Relaxed structures from a DFT study of C on Zr's site in ZrSiO4 (I41/amd)

They can include metastable forms and reference structures, such as a clean host or a free molecule. Learned potentials proposed many of the starting structures, and made any amorphous part.

A periodic cell (CO64Si16Zr15), relaxed in HSE06 with forces of up to 0.30 eV/Å left:
96
Lattice="6.6226 -6.6226 5.988 6.6226 6.6226 5.988 -6.6226 -6.6226 5.988" pbc="T T T"
O -1.246 -1.588 2.68
O 1.186 -1.597 2.687
Si -0.038 -1.612 3.76
Zr 3.364 1.646 3.755
O 3.244 -2.872 4.145
O 3.297 -0.447 4.14
O -0.089 -2.834 4.826
O -0.085 -0.379 4.805
Si 3.248 -1.656 5.247
Zr -0.008 -4.968 5.262
O -2.115 -4.967 5.666
O 2.125 -4.982 5.664
O -4.562 -4.935 5.66
O 4.582 -4.921 5.676
O 2.079 1.643 5.661
O 4.51 1.652 5.66
O 1.955 -1.623 6.231
O 4.401 -1.701 6.334
Si -3.326 -4.968 6.742
Si 3.341 -4.964 6.742
Zr -0.01 -1.658 6.745
Si 3.301 1.65 6.735
Zr 6.637 4.92 6.777
O 6.895 -3.483 7.017
O 6.642 -6.022 7.109
O -0.016 -3.769 7.13
O 6.66 0.557 7.128
O -0.003 -6.206 7.204
O 6.605 2.977 7.263
O -3.317 -6.188 7.81
O 3.35 -6.183 7.82
O 3.291 -3.758 7.816
O -3.345 -3.748 7.819
O 3.286 0.454 7.83
O 3.316 2.877 7.801
Zr -3.324 -8.284 8.25
Zr 3.31 -8.278 8.204
Si 0.003 -4.957 8.247
Si 6.691 -4.87 8.222
Zr 3.455 -1.66 8.177
Si 6.621 1.673 8.246
O 1.223 -8.348 8.636
O 1.24 -1.709 8.627
O -1.221 -8.397 8.722
O -1.196 -1.714 8.662
O 5.32 -1.655 8.863
O 7.992 -1.642 8.865
O 5.437 -4.779 9.206
O -1.235 -4.924 9.286
O 1.244 -4.909 9.28
O 7.877 -4.883 9.283
O 5.407 1.655 9.34
O 7.825 1.692 9.355
Si 0.028 -8.159 9.695
Zr 3.272 -4.91 9.728
Si 0.046 -1.783 9.705
Si 6.647 -1.621 9.73
Zr 3.337 1.603 9.717
Zr 9.891 1.676 9.727
O 3.281 -9.529 10.131
O 3.184 -7.075 10.181
O 3.285 -2.886 10.196
O 10.015 -2.874 10.208
O 3.258 -0.41 10.211
O 10.043 -0.414 10.204
O 0.052 -6.923 10.624
O 0.018 -0.528 10.778
O 0.19 -9.461 10.926
O 0.024 -2.918 10.853
O 6.655 -2.843 10.85
O 6.642 -0.416 10.856
Zr -0.026 -11.836 11.095
Si 3.262 -8.324 11.171
Zr 6.623 -4.917 11.229
Si 3.308 -1.655 11.242
Zr 0.006 -5.042 11.326
Si 9.976 -1.644 11.259
O 4.539 -4.989 11.633
O 2.116 -4.945 11.646
C 0.772 -9.359 12.094
O 1.809 -8.629 12.218
O 4.524 -1.653 12.33
O 2.093 -1.648 12.337
O 8.746 -1.637 12.314
O 11.184 -1.631 12.336
O 4.308 -8.267 12.362
Si 3.322 -4.988 12.722
Zr 6.621 -1.656 12.694
O 6.589 -6.194 13.144
O 6.62 -3.757 13.131
O 3.275 -6.203 13.807
O 3.323 -3.77 13.803
Si 6.612 -4.973 14.191
Zr 3.293 -8.286 14.358
O 5.408 -4.966 15.293
O 7.813 -4.981 15.29

A periodic cell (CO64Si16Zr15, charge -1, net moment 1 μB), relaxed in HSE06 with forces of up to 0.27 eV/Å left:
96
Lattice="6.6226 -6.6226 5.988 6.6226 6.6226 5.988 -6.6226 -6.6226 5.988" pbc="T T T"
O -1.184 -1.582 2.69
O 1.255 -1.571 2.679
Zr 3.345 1.698 3.739
Si 0.045 -1.599 3.757
O 3.323 -2.907 4.129
O 3.456 -0.468 4.208
O 0.089 -2.827 4.818
O 0.09 -0.371 4.809
Si 3.409 -1.728 5.215
Zr 0.001 -4.952 5.254
O 4.514 -4.984 5.639
O 2.088 1.639 5.643
O -2.12 -4.977 5.671
O 2.09 -4.963 5.671
O -4.569 -4.918 5.68
O 4.507 1.686 5.658
C 6.015 -2.502 6.215
O 4.731 -2.028 6.266
O 2.288 -1.646 6.36
Si -3.336 -4.959 6.748
Si 3.307 -4.973 6.74
Zr 0.038 -1.642 6.745
Si 3.304 1.641 6.734
Zr 6.623 4.973 6.768
O 6.337 -3.634 6.962
O 6.614 -6.047 7.128
O 0.015 -3.75 7.132
O 6.589 0.587 7.122
O 0.004 -6.185 7.205
O 6.639 3.009 7.26
O -3.339 -6.179 7.827
O 3.304 -6.189 7.812
O -3.285 -3.754 7.822
O 3.324 -3.762 7.826
O 3.341 0.428 7.819
O 3.298 2.859 7.814
Zr -3.296 -8.275 8.225
Si 6.556 -4.825 8.193
Si 6.621 1.705 8.239
Zr 3.329 -8.278 8.258
Si -0.002 -4.938 8.251
Zr 3.366 -1.669 8.332
O -1.204 -8.33 8.637
O -1.219 -1.674 8.634
O 1.231 -8.38 8.715
O 1.218 -1.68 8.666
O 7.941 -1.655 8.865
O 5.278 -1.649 8.863
O 7.808 -4.782 9.213
O -1.244 -4.886 9.283
O 1.239 -4.894 9.285
O 5.377 -4.873 9.284
O 5.414 1.707 9.348
O 7.836 1.671 9.334
Si -0.011 -8.177 9.728
Zr 3.27 -4.968 9.74
Si -0.024 -1.719 9.718
Si 6.617 -1.615 9.733
Zr 9.909 1.613 9.718
Zr 3.341 1.678 9.738
O 3.389 -9.489 10.138
O 3.336 -7.06 10.135
O 3.252 -2.867 10.199
O 9.972 -2.889 10.199
O 3.231 -0.407 10.194
O 9.976 -0.416 10.199
O -0.027 -6.886 10.595
O -0.009 -0.469 10.79
O -0.203 -9.428 10.901
O -0.009 -2.875 10.852
O 6.606 -2.833 10.857
O 6.614 -0.404 10.854
Zr -0.01 -11.723 11.151
Si 3.394 -8.271 11.24
Zr 6.624 -4.91 11.213
Si 9.943 -1.654 11.24
Zr -0.001 -5.021 11.317
Si 3.287 -1.636 11.251
O 2.12 -4.955 11.645
O 4.55 -4.974 11.651
O 4.685 -8.238 12.223
O 2.243 -8.314 12.328
O 8.727 -1.651 12.329
O 2.082 -1.622 12.331
O 4.513 -1.63 12.313
O 11.153 -1.638 12.338
Si 3.326 -4.965 12.722
Zr 6.628 -1.643 12.715
O 6.626 -3.747 13.133
O 6.669 -6.176 13.153
O 3.339 -6.161 13.816
O 3.314 -3.737 13.783
Zr 3.186 -8.279 14.166
Si 6.633 -4.956 14.205
O 5.422 -4.966 15.29
O 7.831 -4.925 15.31

A periodic cell (CO64Si16Zr15, charge -2), relaxed in HSE06 with forces of up to 0.29 eV/Å left:
96
Lattice="6.6226 -6.6226 5.988 6.6226 6.6226 5.988 -6.6226 -6.6226 5.988" pbc="T T T"
O -1.218 -1.573 2.661
O 1.217 -1.573 2.661
Si -0.001 -1.621 3.735
Zr 3.36 1.672 3.751
O 3.279 -2.867 4.143
O 3.319 -0.435 4.156
O -0.001 -2.862 4.779
O -0.002 -0.389 4.782
Zr 0 -4.958 5.245
Si 3.279 -1.657 5.245
O -2.11 -4.962 5.665
O 2.11 -4.962 5.664
O -4.555 -4.924 5.664
O 4.556 -4.925 5.664
O 2.09 1.652 5.679
O 4.517 1.666 5.654
O 1.999 -1.635 6.247
O 4.394 -1.702 6.374
Si -3.329 -4.961 6.734
Si 3.33 -4.961 6.734
Zr 0 -1.671 6.744
Si 3.317 1.657 6.739
Zr 6.622 4.964 6.718
O 6.623 -6.039 7.104
O 0 -3.772 7.133
O 6.623 0.585 7.133
O 0 -6.189 7.168
C 6.636 -2.345 7.184
O 6.631 -3.55 7.336
O 6.622 3.016 7.272
O -3.328 -6.184 7.799
O 3.328 -6.184 7.799
O -3.31 -3.767 7.827
O 3.31 -3.767 7.827
O 3.319 0.458 7.826
O 3.327 2.878 7.808
Zr -3.3 -8.269 8.236
Zr 3.3 -8.268 8.236
Si 0 -4.969 8.238
Zr 3.381 -1.653 8.184
Si 6.623 1.713 8.238
Si 6.624 -5.031 8.322
O -1.217 -8.316 8.634
O 1.217 -8.316 8.635
O 1.222 -1.688 8.649
O -1.222 -1.689 8.65
O 7.916 -1.745 8.847
O 5.321 -1.738 8.855
O -1.238 -4.936 9.271
O 1.239 -4.936 9.271
O 5.394 -4.933 9.315
O 7.853 -4.937 9.318
O 5.411 1.678 9.337
O 7.835 1.679 9.337
Zr 3.262 -4.949 9.739
Si 0 -1.719 9.723
Zr 3.331 1.657 9.726
Zr 9.914 1.658 9.726
Si 0 -8.318 9.753
Si 6.621 -1.655 9.781
O 3.344 -9.489 10.131
O 3.303 -7.057 10.145
O 3.267 -2.888 10.188
O 9.975 -2.888 10.187
O 3.294 -0.411 10.18
O 9.946 -0.412 10.177
O 0 -9.663 10.625
O 0 -6.975 10.594
O 0 -2.902 10.834
O 0 -0.469 10.779
O 6.625 -0.421 10.845
O 6.623 -2.871 10.887
Zr 0 -11.609 11.086
Si 3.343 -8.279 11.233
Si 3.304 -1.648 11.224
Si 9.94 -1.648 11.224
Zr 0.001 -5.127 11.294
Zr 6.623 -4.954 11.276
O 2.107 -4.957 11.642
O 4.533 -4.971 11.667
O 4.622 -8.257 12.237
O 4.521 -1.652 12.304
O 8.724 -1.652 12.304
O 2.094 -1.628 12.311
O 11.151 -1.627 12.309
O 2.228 -8.326 12.363
Si 3.306 -4.966 12.727
Zr 6.622 -1.656 12.754
O 6.622 -6.195 13.12
O 6.623 -3.773 13.167
O 3.304 -6.166 13.814
O 3.297 -3.745 13.796
Zr 3.243 -8.277 14.174
Si 6.623 -5.005 14.204
O 5.394 -5.055 15.256
O 7.851 -5.055 15.256

A periodic cell (CO64Si16Zr15, charge -3, net moment 1 μB), relaxed in HSE06 with forces of up to 0.52 eV/Å left:
96
Lattice="6.6226 -6.6226 5.988 6.6226 6.6226 5.988 -6.6226 -6.6226 5.988" pbc="T T T"
O -1.222 -1.704 2.669
O 1.222 -1.705 2.669
Si 0 -1.662 3.735
Zr 3.306 1.648 3.732
O 3.34 -2.883 4.147
O 3.311 -0.454 4.14
O 0 -2.9 4.782
O 0 -0.426 4.779
Zr 0 -4.987 5.245
Si 3.301 -1.664 5.245
O -4.517 -4.979 5.648
O 4.517 -4.979 5.648
O -2.093 -4.994 5.652
O 2.094 -4.993 5.651
O 2.121 1.643 5.654
O 4.572 1.58 5.67
O 1.999 -1.682 6.222
O 4.408 -1.633 6.384
Si -3.309 -4.991 6.725
Si 3.31 -4.99 6.725
Zr 0 -1.637 6.718
Si 3.339 1.634 6.726
Zr 6.623 4.998 6.705
O 0.001 -6.184 7.116
O 6.623 -3.862 7.116
O 0.001 -3.757 7.115
O 6.622 2.869 7.105
O 6.623 -6.286 7.24
O 6.619 0.473 7.257
C 6.625 -0.697 7.737
O -3.322 -6.208 7.795
O 3.321 -6.207 7.795
O -3.272 -3.797 7.813
O 3.273 -3.797 7.812
O 3.328 0.447 7.827
O 3.33 2.865 7.782
Zr -3.296 -8.294 8.22
Zr 3.296 -8.294 8.222
Si 0 -4.965 8.184
Si 6.623 -4.993 8.223
Zr 3.358 -1.694 8.177
Si 6.622 1.84 8.307
O -1.219 -8.249 8.588
O 1.22 -8.25 8.587
O -1.21 -1.63 8.618
O 1.211 -1.63 8.618
O 5.124 -1.9 9.033
O 8.126 -1.906 9.039
O -1.222 -4.937 9.244
O 1.223 -4.936 9.244
O 5.405 -4.976 9.319
O 7.84 -4.976 9.32
O 5.391 1.71 9.308
O 7.854 1.709 9.307
Si 6.625 -1.637 9.591
Si 0 -8.252 9.703
Zr 3.317 -4.975 9.721
Si 0.001 -1.616 9.705
Zr 3.264 1.629 9.728
Zr 9.981 1.629 9.726
O 3.283 -9.506 10.136
O 3.312 -7.076 10.128
O 3.119 -2.96 10.226
O 10.132 -2.96 10.228
O 3.234 -0.436 10.173
O 10.013 -0.437 10.173
O 0 -9.597 10.548
O 0 -6.924 10.597
O 0 -2.86 10.758
O 6.621 -2.862 10.833
O 0 -0.418 10.807
O 6.624 -0.421 10.751
Zr 0 -5.001 11.093
Si 3.322 -8.287 11.233
Zr 6.622 -4.918 11.209
Si 3.276 -1.684 11.202
Si 9.97 -1.684 11.203
Zr 0.001 -11.429 11.286
O 4.502 -4.981 11.643
O 2.05 -5.042 11.659
O 4.624 -8.304 12.209
O 2.09 -1.65 12.322
O 4.511 -1.677 12.261
O 8.735 -1.678 12.26
O 11.155 -1.649 12.323
O 2.215 -8.256 12.373
Zr 6.622 -1.672 12.647
Si 3.283 -4.989 12.714
O 6.623 -6.158 13.105
O 6.623 -3.746 13.142
O 3.294 -6.177 13.815
O 3.293 -3.758 13.77
Zr 3.266 -8.318 14.164
Si 6.623 -4.968 14.212
O 5.383 -5.001 15.244
O 7.863 -5.001 15.244

A periodic cell (CO64Si16Zr15, charge -4), relaxed in HSE06 with forces of up to 0.26 eV/Å left:
96
Lattice="6.6226 -6.6226 5.988 6.6226 6.6226 5.988 -6.6226 -6.6226 5.988" pbc="T T T"
O -1.224 -1.697 2.674
O 1.224 -1.699 2.674
Si 0 -1.649 3.74
Zr 3.313 1.649 3.736
O 3.322 -2.889 4.135
O 3.307 -0.457 4.136
O 0 -2.888 4.786
O 0.001 -0.404 4.768
Si 3.278 -1.674 5.233
Zr -0.001 -4.974 5.256
O -4.517 -4.973 5.65
O 4.517 -4.973 5.649
O -2.096 -4.989 5.661
O 2.097 -4.988 5.66
O 2.117 1.648 5.653
O 4.559 1.571 5.671
O 1.975 -1.673 6.202
O 4.378 -1.675 6.371
Si -3.313 -4.992 6.729
Si 3.313 -4.991 6.728
Zr 0 -1.621 6.722
Si 3.332 1.629 6.726
Zr 6.623 4.976 6.714
O 0.001 -6.178 7.134
O 6.622 -3.878 7.102
O 0 -3.753 7.133
O 6.622 2.878 7.143
O 6.623 -6.297 7.246
O 6.619 0.501 7.241
C 6.626 -0.757 7.706
O -3.328 -6.212 7.793
O 3.326 -6.211 7.793
O -3.265 -3.804 7.821
O 3.266 -3.804 7.82
O 3.322 0.442 7.826
O 3.331 2.86 7.779
Zr -3.297 -8.298 8.215
Zr 3.297 -8.298 8.217
Si 0 -4.963 8.204
Si 6.623 -4.996 8.219
Zr 3.372 -1.7 8.171
Si 6.622 1.779 8.303
O -1.225 -8.255 8.584
O 1.225 -8.257 8.583
O -1.211 -1.634 8.625
O 1.212 -1.635 8.625
O 5.082 -1.873 9.07
O 8.169 -1.877 9.078
O 5.401 -4.965 9.308
O 7.844 -4.964 9.309
O -1.225 -4.947 9.26
O 1.226 -4.945 9.259
O 5.391 1.705 9.327
O 7.854 1.705 9.326
Si 6.625 -1.466 9.466
Si 0 -8.262 9.691
Zr 3.31 -4.974 9.727
Si 0 -1.63 9.713
Zr 3.273 1.623 9.728
Zr 9.972 1.623 9.725
O 3.302 -9.512 10.123
O 3.314 -7.079 10.125
O 3.102 -2.966 10.236
O 10.15 -2.967 10.237
O 3.209 -0.425 10.191
O 10.039 -0.425 10.191
O 0 -9.611 10.529
O 0.001 -6.94 10.589
O -0.001 -2.871 10.773
O 6.621 -2.832 10.808
O 0 -0.425 10.81
O 6.623 -0.399 10.798
Zr 0 -5.043 11.145
Si 3.346 -8.296 11.221
Zr 6.622 -4.858 11.192
Si 3.269 -1.685 11.2
Si 9.976 -1.686 11.2
Zr 0.001 -11.435 11.281
O 4.506 -4.977 11.642
O 2.063 -5.05 11.66
O 4.649 -8.294 12.188
O 2.088 -1.656 12.327
O 4.501 -1.677 12.259
O 8.744 -1.678 12.259
O 11.157 -1.654 12.328
O 2.246 -8.301 12.359
Zr 6.622 -1.666 12.604
Si 3.29 -4.994 12.715
O 6.624 -6.15 13.105
O 6.623 -3.738 13.14
O 3.299 -6.182 13.814
O 3.293 -3.762 13.768
Zr 3.253 -8.323 14.157
Si 6.623 -4.963 14.208
O 5.38 -5.001 15.239
O 7.865 -5 15.239

A periodic cell (CO64Si16Zr15, charge +1, net moment 1 μB), relaxed in HSE06 with forces of up to 0.26 eV/Å left:
96
Lattice="6.6226 -6.6226 5.988 6.6226 6.6226 5.988 -6.6226 -6.6226 5.988" pbc="T T T"
O -1.244 -1.589 2.687
O 1.198 -1.593 2.697
Si -0.032 -1.613 3.764
Zr 3.371 1.672 3.752
O 3.221 -2.886 4.158
O 3.309 -0.433 4.167
O -0.058 -2.83 4.838
O -0.06 -0.39 4.822
Si 3.168 -1.657 5.193
Zr 0.001 -4.973 5.263
O -2.114 -4.971 5.662
O 2.131 -4.986 5.666
O -4.554 -4.941 5.656
O 4.589 -4.91 5.663
O 2.084 1.641 5.665
O 4.512 1.657 5.657
O 4.514 -1.745 6.226
O 2.032 -1.625 6.314
Si -3.321 -4.973 6.743
Si 3.353 -4.947 6.734
Zr -0.037 -1.661 6.749
Si 3.307 1.645 6.736
Zr 6.624 4.918 6.793
O 6.906 -3.482 7.012
O 6.644 -6.024 7.108
O -0.01 -3.763 7.133
O 6.634 0.548 7.125
O -0.002 -6.204 7.2
O 6.617 2.97 7.266
O -3.31 -6.191 7.814
O 3.356 -6.151 7.829
O -3.342 -3.749 7.819
O 3.357 -3.689 7.759
O 3.331 0.419 7.808
O 3.311 2.861 7.814
Zr -3.318 -8.286 8.233
Zr 3.306 -8.272 8.205
Si 0.012 -4.957 8.246
Si 6.696 -4.876 8.222
Si 6.62 1.665 8.247
Zr 3.372 -1.646 8.305
O 1.223 -8.339 8.634
O -1.229 -8.407 8.728
O -1.214 -1.718 8.655
O 1.212 -1.709 8.654
O 5.29 -1.652 8.839
O 7.969 -1.642 8.857
O 5.44 -4.78 9.207
O -1.223 -4.921 9.29
O 1.265 -4.899 9.267
O 7.882 -4.884 9.284
O 5.408 1.66 9.345
O 7.828 1.674 9.352
Si 0.028 -8.162 9.692
Zr 3.287 -4.93 9.726
Si 0.006 -1.786 9.721
Si 6.62 -1.622 9.717
Zr 3.347 1.626 9.722
Zr 9.891 1.651 9.722
O 3.285 -9.523 10.127
O 3.188 -7.073 10.18
O 3.259 -2.874 10.189
O 10.006 -2.87 10.205
O 3.235 -0.427 10.202
O 10.037 -0.418 10.198
O 0.031 -6.933 10.634
O 6.634 -2.84 10.843
O -0.008 -0.535 10.79
O 6.618 -0.422 10.85
O 0.215 -9.467 10.921
O 0.002 -2.922 10.864
Zr -0.019 -11.838 11.093
Si 3.271 -8.322 11.171
Zr 6.632 -4.916 11.225
Zr 0.009 -5.043 11.325
Si 3.292 -1.657 11.259
Si 9.968 -1.642 11.259
O 4.538 -4.989 11.625
O 2.121 -4.949 11.64
C 0.794 -9.365 12.09
O 1.829 -8.63 12.222
O 4.513 -1.657 12.331
O 2.084 -1.649 12.347
O 8.742 -1.633 12.315
O 11.17 -1.631 12.346
O 4.323 -8.266 12.358
Si 3.323 -4.989 12.72
Zr 6.625 -1.656 12.692
O 6.593 -6.201 13.146
O 6.627 -3.761 13.126
O 3.275 -6.206 13.804
O 3.325 -3.772 13.803
Si 6.619 -4.976 14.189
Zr 3.267 -8.287 14.35
O 5.415 -4.966 15.29
O 7.825 -5.002 15.284

A periodic cell (CO64Si16Zr15, charge +4), relaxed in DD-RSH-CAM with forces of up to 0.13 eV/Å left:
96
Lattice="6.6226 -6.6226 5.988 6.6226 6.6226 5.988 -6.6226 -6.6226 5.988" pbc="T T T"
O 1.149 -1.644 2.632
O -1.245 -1.616 2.687
Si -0.028 -1.601 3.747
Zr 3.32 1.674 3.746
O 3.323 -2.832 4.115
O 3.277 -0.404 4.084
O 0.005 -2.852 4.779
O 0.002 -0.423 4.834
Si 3.289 -1.597 5.129
Zr 0.021 -4.982 5.325
O 2.14 -4.965 5.675
O -4.517 -4.928 5.658
O -2.086 -4.949 5.675
O 4.567 -4.91 5.675
O 2.142 1.671 5.668
O 4.58 1.655 5.674
O 5.87 -0.927 6.095
O 4.606 -1.512 6.168
O 2.201 -1.656 6.303
Si -3.301 -4.943 6.739
Zr 0.093 -1.635 6.698
Si 3.349 1.674 6.749
Zr 6.602 5.125 6.748
Si 3.351 -4.943 6.757
O -0.008 -6.157 7.144
O 6.622 -5.965 7.136
O 0.037 -3.726 7.143
O 6.591 2.841 7.107
O 7.015 -3.49 7.269
C 7.733 -2.454 7.395
O -3.316 -6.148 7.809
O -3.33 -3.724 7.84
O 3.347 -3.723 7.82
O 3.368 0.46 7.821
O 3.331 2.888 7.825
O 3.342 -6.146 7.865
Zr -3.324 -8.267 8.163
Si 0.009 -4.943 8.205
Zr 3.254 -8.266 8.252
Si 6.679 -4.898 8.315
Zr 3.344 -1.633 8.286
O 7.794 -1.846 8.538
Si 6.623 2.193 8.513
O -1.253 -8.3 8.582
O -1.109 -1.609 8.646
O 1.254 -1.611 8.622
O 1.153 -8.192 8.684
O 5.288 -1.645 8.782
O 1.189 -4.965 9.316
O -1.198 -4.886 9.281
O 5.437 -4.842 9.306
O 5.399 1.736 9.346
O 7.863 1.746 9.328
O 7.863 -4.924 9.364
Si -0.089 -8.414 9.681
Zr 3.311 -4.948 9.744
Si 0.096 -1.581 9.724
Zr 3.269 1.631 9.738
Si 6.493 -1.666 9.76
Zr 9.988 1.693 9.75
O 3.232 -9.516 10.176
O 3.208 -2.882 10.183
O 9.984 -2.822 10.18
O 3.248 -0.441 10.168
O 9.948 -0.433 10.173
O 3.137 -7.096 10.27
O -0.025 -9.647 10.626
O 6.719 -0.425 10.746
O -0.405 -7.124 10.804
O 0.03 -2.786 10.798
O 6.651 -2.85 10.826
O 0.039 -0.409 10.821
Zr 0.023 -11.565 11.117
Zr -0.021 -4.758 11.092
Si 3.268 -8.349 11.245
Si 3.272 -1.655 11.232
Zr 6.63 -4.937 11.276
Si 9.941 -1.626 11.278
O 4.447 -4.99 11.63
O 1.97 -5.039 11.714
O 2.069 -1.633 12.321
O 4.511 -1.644 12.264
O 8.733 -1.638 12.35
O 11.166 -1.606 12.327
O 4.404 -8.3 12.358
O 1.862 -8.581 12.488
Si 3.245 -5.007 12.729
Zr 6.613 -1.65 12.725
O 6.622 -6.186 13.103
O 6.622 -3.76 13.144
O 3.249 -6.231 13.805
O 3.284 -3.787 13.794
Si 6.621 -4.992 14.19
Zr 3.558 -8.236 14.358
O 5.405 -5.055 15.251
O 7.835 -5.036 15.251

A periodic cell (CO64Si16Zr15, charge +3, net moment 1 μB), relaxed in DD-RSH-CAM with forces of up to 0.13 eV/Å left:
96
Lattice="6.6226 -6.6226 5.988 6.6226 6.6226 5.988 -6.6226 -6.6226 5.988" pbc="T T T"
O -1.268 -1.406 2.591
O 1.164 -1.391 2.576
Si -0.048 -1.527 3.62
Zr 3.33 1.62 3.765
O -0.035 -3.094 4.074
O 3.217 -2.855 4.09
O 3.278 -0.448 4.139
O -0.121 -0.563 4.883
Si 3.204 -1.672 5.208
Zr 0.006 -5.134 5.304
O -2.076 -4.974 5.693
O 2.098 -4.989 5.683
O -4.51 -4.926 5.67
O 4.524 -4.92 5.667
O 2.125 1.657 5.675
O 4.573 1.661 5.678
O 6.536 -0.337 5.974
O 1.883 -1.74 6.147
O 4.311 -1.659 6.331
Zr 6.619 5.146 6.717
Si -3.299 -4.956 6.751
Si 3.319 -4.968 6.756
Zr 0.037 -1.585 6.817
Si 3.341 1.665 6.752
O 6.598 -5.914 7.094
O -0.024 -3.723 7.061
O -0.001 -6.166 7.185
O 7.018 -3.487 7.295
O 6.595 2.972 7.263
C 7.747 -2.464 7.419
O -3.286 -6.157 7.829
O 3.292 -3.773 7.84
O 3.28 0.458 7.818
O 3.36 2.889 7.815
O 3.297 -6.173 7.855
O -3.332 -3.744 7.857
Zr -3.33 -8.263 8.202
Zr 3.272 -8.272 8.222
Si -0.008 -4.895 8.198
Zr 3.413 -1.657 8.16
Si 6.67 -4.907 8.316
O 7.806 -1.853 8.561
O 1.259 -1.603 8.628
O -1.239 -8.265 8.651
O 1.179 -8.272 8.657
O -1.12 -1.609 8.714
O 5.3 -1.694 8.817
Si 6.601 2.408 8.752
O 1.18 -4.858 9.299
O 5.43 -4.87 9.311
O -1.202 -4.844 9.294
O 5.388 1.543 9.326
O 7.848 1.576 9.313
O 7.848 -4.987 9.373
Si -0.038 -8.407 9.691
Zr 3.277 -4.93 9.745
Zr 3.309 1.583 9.737
Zr 9.915 1.687 9.743
Si 6.504 -1.722 9.775
Si 0.125 -1.569 9.754
O 3.303 -9.527 10.171
O 3.246 -2.91 10.204
O 9.957 -2.848 10.175
O 9.918 -0.456 10.163
O 3.283 -0.444 10.183
O 3.112 -7.103 10.297
O -0.008 -9.566 10.718
O -0.023 -6.939 10.664
O 6.671 -2.912 10.83
O 0.055 -2.758 10.842
O 6.723 -0.516 10.812
O 0.061 -0.374 10.818
Zr 0.004 -11.525 11.127
Si 3.299 -8.365 11.242
Zr -0.011 -4.735 11.165
Si 3.304 -1.668 11.227
Zr 6.609 -4.969 11.276
Si 9.928 -1.649 11.265
O 4.465 -5.005 11.642
O 1.995 -4.996 11.703
O 4.537 -1.663 12.286
O 8.727 -1.661 12.341
O 2.102 -1.632 12.319
O 11.159 -1.611 12.292
O 4.423 -8.34 12.373
O 1.9 -8.61 12.526
Si 3.255 -5.009 12.732
Zr 6.614 -1.683 12.752
O 6.6 -6.161 13.137
O 6.602 -3.757 13.147
O 3.278 -6.252 13.783
O 3.277 -3.794 13.799
Si 6.609 -4.961 14.219
Zr 3.542 -8.256 14.371
O 5.393 -5.006 15.275
O 7.824 -4.98 15.272

A periodic cell (CO64Si16Zr15, charge +2), relaxed in DD-RSH-CAM with forces of up to 0.20 eV/Å left:
96
Lattice="6.6226 -6.6226 5.988 6.6226 6.6226 5.988 -6.6226 -6.6226 5.988" pbc="T T T"
O -1.149 -1.787 2.652
O 1.284 -1.747 2.746
Zr 3.296 1.672 3.746
Si 0.025 -1.708 3.753
O 3.399 -0.41 4.21
O 3.516 -2.826 4.265
O -0.039 -0.505 4.842
O -0.023 -2.879 4.873
Zr -0.007 -4.983 5.262
Si 3.392 -1.593 5.264
O 4.51 -4.981 5.644
O 2.098 -4.891 5.645
O -4.498 -4.985 5.657
O -2.093 -4.952 5.69
O 2.124 1.646 5.669
O 4.562 1.606 5.657
O 2.249 -1.647 6.373
O 4.826 -1.336 6.428
Si 3.313 -4.919 6.718
Zr -0.092 -1.659 6.7
Si 3.339 1.632 6.736
Si -3.31 -4.96 6.755
Zr 6.669 4.963 6.785
O 0.058 -6.165 7.127
O 6.615 -3.922 7.13
O 6.645 2.655 7.106
O -0.031 -3.734 7.175
O 6.269 0.181 7.233
O 6.662 -6.337 7.275
C 5.545 -0.855 7.355
O -3.304 -6.177 7.835
O 3.301 -6.134 7.774
O -3.339 -3.753 7.84
O 3.36 -3.693 7.803
O 3.364 0.4 7.815
O 3.352 2.838 7.803
Zr 3.367 -8.288 8.16
Si 0.025 -4.971 8.21
Si 6.645 -5.038 8.245
Zr -3.242 -8.268 8.271
Si 6.568 1.61 8.301
Zr 3.077 -1.667 8.38
O 1.284 -8.384 8.524
O 5.458 -1.446 8.502
O -1.229 -1.639 8.622
O -1.109 -8.144 8.703
O 1.125 -1.65 8.655
O 7.977 -1.635 8.745
O -1.154 -5.046 9.323
O 5.431 -5.006 9.333
O 1.238 -4.905 9.281
O 5.37 1.626 9.337
O 7.81 1.557 9.29
O 7.838 -5.016 9.357
Si 0.152 -8.456 9.668
Zr 3.371 -4.968 9.7
Si 6.766 -1.635 9.723
Zr 9.992 1.643 9.734
Zr 3.252 1.68 9.747
Si -0.074 -1.616 9.752
O 3.42 -7.035 9.993
O 3.224 -9.465 10.105
O 10.042 -2.876 10.181
O 3.324 -2.847 10.172
O 3.299 -0.467 10.181
O 10.021 -0.44 10.179
O -0.007 -9.717 10.551
O 6.55 -2.865 10.723
O 0.655 -7.247 10.773
O -0.018 -2.867 10.785
O 6.604 -0.451 10.79
O -0.014 -0.462 10.85
Si 3.144 -8.182 11.064
Zr 0.04 -4.858 11.118
Zr 6.616 -4.986 11.216
Si 9.994 -1.656 11.236
Zr -0.004 -11.544 11.309
Si 3.333 -1.657 11.284
O 1.599 -7.854 11.666
O 2.08 -4.98 11.652
O 4.499 -4.974 11.652
O 8.746 -1.662 12.244
O 4.132 -8.262 12.327
O 2.125 -1.695 12.346
O 11.184 -1.677 12.326
O 4.545 -1.652 12.35
Si 3.295 -4.964 12.739
Zr 6.657 -1.671 12.714
O 6.613 -6.219 13.103
O 6.605 -3.788 13.12
O 3.245 -6.181 13.805
O 3.324 -3.753 13.833
Si 6.618 -5.01 14.205
Zr 3.309 -8.265 14.327
O 5.386 -5.078 15.233
O 7.866 -5.076 15.221
